At the PBEsol level, blue gold (AuIn2) (biaxially strained by -2% in the (001) plane) shows a density of 10.31 g/cm³, a mean distance to the nearest neighbour of 2.817 Å, a shortest distance from Au to its first shell of neighbours of 2.817 Å, a longest distance from Au to its first shell of neighbours of 2.817 Å and a strain normal to the (001) plane of 2.604 %. In experiments on unstrained AuIn2 (Fm-3m), the density is 10.3 g/cm³.

According to PBEsol, tetragonal AgPt [#123] has a density of 16.00 g/cm³, a mean distance to the nearest neighbour of 2.747 Å, a mean distance from Pt to its 12 nearest neighbours of 2.814 Å and a mean distance from Ag to its 12 nearest neighbours of 2.814 Å.

According to PBEsol, hcp elemental magnesium [#194] has a density of 1.794 g/cm³, a mean distance to the nearest neighbour of 3.149 Å, a lattice constant a of 3.189 Å, a lattice constant c of 5.108 Å and a mean distance from the Mg site to its 12 nearest neighbours of 3.169 Å. Experimentally, it has a density of 1.738 g/cm³ (at STP) and a = 3.21, c = 5.21 Å (cph).

According to PBEsol, TiC2 [P6/mmm] has a density of 5.183 g/cm³, a mean distance to the nearest neighbour of 1.833 Å, a lattice constant a of 2.661 Å, a lattice constant c of 3.756 Å and a mean distance from the C site to its 3 nearest neighbours of 1.536 Å.

At the PBEsol level, Al2GaN3 [I4/mmm] shows a density of 5.292 g/cm³, a mean distance to the nearest neighbour of 2.027 Å, a lattice constant a of 2.903 Å, a lattice constant c of 12.34 Å and a mean distance from the Al site to its 6 nearest neighbours of 2.049 Å.

At the PBEsol level, cubic ScAgSn [#216] shows a density of 6.801 g/cm³, a mean distance to the nearest neighbour of 2.782 Å, a lattice constant a of 6.425 Å and a mean distance from the Ag site to its 8 nearest neighbours of 2.782 Å.

At the r²SCAN level, rhombohedral Al4PN3 [#160] shows a density of 3.029 g/cm³, a mean distance to the nearest neighbour of 1.940 Å, a lattice constant a of 3.236 Å, a lattice constant c of 32.81 Å and a mean distance from the N site to its 4 nearest neighbours of 1.940 Å.

At the PBEsol level, tetragonal ordered GaSb0.5P1.5 [#119] shows a density of 4.270 g/cm³, a mean distance to the nearest neighbour of 2.417 Å, a lattice constant a of 3.888 Å, a lattice constant c of 18.23 Å and a mean distance from the Sb site to its 4 nearest neighbours of 2.703 Å.

According to r²SCAN, rhombohedral WGeC2 [#160] has a density of 9.309 g/cm³, a mean distance to the nearest neighbour of 1.992 Å, a lattice constant a of 3.180 Å, a lattice constant c of 17.14 Å and a mean distance from the Ge site to its 4 nearest neighbours of 1.981 Å.

According to PBEsol, tetragonal ordered Hf0.25Zr0.75N [#123] has a density of 9.018 g/cm³, a mean distance to the nearest neighbour of 2.253 Å, a lattice constant a of 3.212 Å, a lattice constant c of 9.071 Å and a mean distance from the Zr site to its 6 nearest neighbours of 2.273 Å.

At the PBEsol level, willemite-II trisilicon tetranitride shows a density of 3.462 g/cm³, a mean distance to the nearest neighbour of 1.748 Å, a lattice constant a of 6.457 Å and a shortest distance from Si to another atom of 1.748 Å. Measurements on Si3N4 (P63/m) find a density of 3.2 g/cm³ (ceramic, hot-pressed, >95% Si3N4).

According to PBEsol, SnPb3Te4 [Pm-3m] has a density of 7.938 g/cm³, a mean distance to the nearest neighbour of 3.198 Å, a lattice constant a of 6.396 Å, a mean distance from Pb to its 6 nearest neighbours of 3.198 Å and a mean distance from Sn to its 6 nearest neighbours of 3.198 Å.

According to PBEsol, CsCl-type caesium iodide has a density of 4.723 g/cm³, a mean distance to the nearest neighbour of 3.900 Å, a lattice constant a of 4.504 Å and a mean distance from the I site to its 8 nearest neighbours of 3.900 Å. When it is measured, the density is 4.51 g/cm³ (CsCl type) and a = 4.568 Å (CsCl structure, 299 K).

At the PBEsol level, trigonal AgCuAl [#156] shows a density of 7.554 g/cm³, a mean distance to the nearest neighbour of 2.597 Å, a lattice constant a of 2.806 Å, a lattice constant c of 6.395 Å and a mean distance from the Ag site to its 12 nearest neighbours of 2.778 Å.

At the PBEsol level, TiNbSi [P3m1] shows a density of 5.575 g/cm³, a mean distance to the nearest neighbour of 2.531 Å, a lattice constant a of 3.259 Å, a lattice constant c of 5.469 Å and a mean distance from the Si site to its 6 nearest neighbours of 2.532 Å.

At the PBEsol level, L10 PdZn shows a density of 10.39 g/cm³, a mean distance to the nearest neighbour of 2.628 Å, a lattice constant a of 2.864 Å, a lattice constant c of 3.349 Å and a mean distance from the Pd site to its 12 nearest neighbours of 2.706 Å. As measured, it has a = 2.899, c = 3.346 Å (diffraction).

At the PBEsol level, Cs2HF [P4/mmm] shows a density of 4.259 g/cm³, a mean distance to the nearest neighbour of 3.031 Å, a mean distance from F to its 6 nearest neighbours of 3.031 Å and a mean distance from H to its 6 nearest neighbours of 3.031 Å.

According to PBEsol, antifluorite dimagnesium silicide (biaxially strained by -0.8% in the (001) plane) has a density of 2.043 g/cm³, a mean distance to the nearest neighbour of 2.725 Å, a shortest distance from Si to its first shell of neighbours of 2.725 Å, a longest distance from Si to its first shell of neighbours of 2.725 Å and a strain normal to the (001) plane of 0.343 %. Measurements on unstrained Mg2Si (antifluorite, Fm-3m) find a density of 2 g/cm³.

At the PBEsol level, L12 ScPt3 [Pm-3m] shows a density of 16.96 g/cm³, a mean distance to the nearest neighbour of 2.794 Å, a lattice constant a of 3.951 Å and a mean distance from the Pt site to its 12 nearest neighbours of 2.794 Å. When it is measured, a = 3.958 Å (ordered Cu3Au type).

According to PBEsol, Heusler ScPd2Sn has a density of 9.125 g/cm³, a mean distance to the nearest neighbour of 2.813 Å, a lattice constant a of 6.496 Å and a mean distance from the Sc site to its 8 nearest neighbours of 2.813 Å. Experimentally, it has a = 6.502 Å (polycrystal, powder X-ray diffraction).

According to PBEsol, ScGaN2 [P3m1] has a density of 4.645 g/cm³, a mean distance to the nearest neighbour of 1.984 Å, a lattice constant a of 3.358 Å, a lattice constant c of 5.223 Å and a mean distance from the Ga site to its 4 nearest neighbours of 1.996 Å.

At the PBEsol level, monoclinic ordered TaAs0.5P0.5 [#7] shows a density of 11.94 g/cm³, a mean distance to the nearest neighbour of 2.538 Å, a lattice constant a of 4.773 Å, a lattice constant b of 4.773 Å, a lattice constant c of 6.190 Å and a β of the conventional cell of 112.7 °.

At the PBEsol level, tetragonal Ta2CuAl [#123] shows a density of 12.16 g/cm³, a mean distance to the nearest neighbour of 2.746 Å, a lattice constant a of 2.788 Å, a lattice constant c of 7.952 Å and a mean distance from the Ta site to its 12 nearest neighbours of 2.796 Å.

According to PBEsol, cubic AgNi2Sn [#225] has a density of 10.13 g/cm³, a mean distance to the nearest neighbour of 2.636 Å, a lattice constant a of 6.088 Å and a mean distance from the Ag site to its 8 nearest neighbours of 2.636 Å.

At the r²SCAN level, rhombohedral RbO3I [#160] shows a density of 4.659 g/cm³, a lattice constant a of 6.391 Å and a lattice constant c of 7.870 Å. When it is measured, the density is 4.56 g/cm³ and a = 6.413 Å.

At the PBEsol level, hcp Ag [P63/mmc] (started as hcp) shows a density of 10.72 g/cm³, a mean distance to the nearest neighbour of 2.869 Å, a lattice constant a of 2.869 Å, a lattice constant c of 4.687 Å and a shortest distance from Ag to another atom of 2.869 Å. In experiments on it, a = 2.93, c = 4.79 Å (diffraction). In experiments on Ag (Fm-3m), the density is 10.5 g/cm³ (bulk).

According to PBEsol, zinc-blende BeSe [F-43m] (-1.5% biaxial strain in the (001) plane) has a density of 4.425 g/cm³, a mean distance to the nearest neighbour of 2.206 Å, a shortest distance from Se to its first shell of neighbours of 2.206 Å, a longest distance from Se to its first shell of neighbours of 2.206 Å and a strain normal to the (001) plane of 1.220 %. In the lab, unstrained BeSe (sphalerite, F-43m) shows a density of 4.315 g/cm³.

At the PBEsol level, tetragonal In2NP [#115] shows a density of 5.694 g/cm³, a mean distance to the nearest neighbour of 2.294 Å, a lattice constant a of 3.846 Å, a lattice constant c of 5.414 Å and a mean distance from the In site to its 4 nearest neighbours of 2.359 Å.

At the PBEsol level, cubic TaW3 [#221] shows a density of 18.42 g/cm³, a mean distance to the nearest neighbour of 2.858 Å, a lattice constant a of 4.042 Å and a mean distance from the W site to its 12 nearest neighbours of 2.858 Å.

According to PBEsol, tetragonal ordered Ta0.5Nb0.5Ag [#123] has a density of 12.06 g/cm³, a mean distance to the nearest neighbour of 2.770 Å, a lattice constant a of 2.770 Å, a lattice constant c of 8.786 Å and a mean distance from the Ag site to its 13 nearest neighbours of 2.965 Å.

According to PBEsol, rock-salt yttrium monoselenide [#225] has a density of 6.047 g/cm³, a mean distance to the nearest neighbour of 2.846 Å, a lattice constant a of 5.692 Å and a mean distance from the Y site to its 6 nearest neighbours of 2.846 Å. In the lab, YSe (Fm-3m) shows a = 5.701 Å (powder X-ray diffraction).

At the PBEsol level, B2 ScRu shows a density of 7.634 g/cm³, a mean distance to the nearest neighbour of 2.743 Å, a lattice constant a of 3.167 Å and a mean distance from the Ru site to its 8 nearest neighbours of 2.743 Å. When ScRu (Pm-3m) is measured, the density is 7.4 g/cm³ (B2) and a = 3.203 Å (experimental lattice constant quoted from earlier work).